Computed values

At the r²SCAN+rVV10 level, trigonal GeBi₃SbTe₇ (P3m1, no. 156) shows a cell volume per atom of 33.0 A^3/atom.

According to PET-OMAD-S (machine-learned potential), cubic Ag₂Se (Fm-3m, no. 225) (under biaxial strain of -2.4% in the (001) plane) has a cell volume per atom of 20.7 A^3/atom. Measurements on unstrained Ag2Se (P212121) find a volume of 19.80 Å³/atom (diffraction).

According to DFT-PBEsol, monoclinic ordered Sn₀.₅Ge₂.₅N₄ (Pm, no. 6) (under biaxial strain of -2.4% in the (001) plane) has a cell volume per atom of 12.6 A^3/atom.

At the DFT (LDA) level, EuTiO3 (I4/mcm) shows a cell volume per atom of 11.2 A^3/atom. Experiment gives EuTiO3 (Pm-3m) a volume of 11.91 Å³/atom (diffraction).

At the EAM (force field) level, hexagonal Al₆CuNi (P-6m2, no. 187) (at a pressure of 12 GPa) shows a cell volume per atom of 14.0 A^3/atom.

At the PET-OMat-S (machine-learned potential) level, tetragonal NbHfO₄ (P-4m2, no. 115) (ε_[100] = +0.75%, uniaxial) shows a cell volume per atom of 11.2 A^3/atom.

According to DFT-PBEsol, rutile PtO₂ has a cell volume per atom of 10.9 A^3/atom.

At the PET-MAD-S 1.6 (machine-learned potential) level, TiO2-II (Pbcn) (-2% biaxial strain in the (100) plane) shows a cell volume per atom of 10.0 A^3/atom. When unstrained TiO2 (P42/mnm) is measured, the volume is 10.40 Å³/atom (diffraction).

At the PET-OMat-S (machine-learned potential) level, orthorhombic BiGaNi₆ (Pmm2, no. 25) shows a cell volume per atom of 12.7 A^3/atom.

At the PET-MAD-S 1.6 (machine-learned potential) level, rhombohedral ordered Si₀.₅Ge₀.₂₅Sn₀.₂₅ (R3m, no. 160) (under biaxial strain of +3% in the (10-10) plane) shows a cell volume per atom of 25.2 A^3/atom.

According to PBE+D3(BJ), hexagonal ordered GaSe₀.₅S₀.₅ (P-6m2, no. 187) has a cell volume per atom of 23.0 A^3/atom.

According to PET-OMAD-S (machine-learned potential), HfSe2 (P21/c) (+1% biaxial strain in the (100) plane) has a cell volume per atom of 22.4 A^3/atom.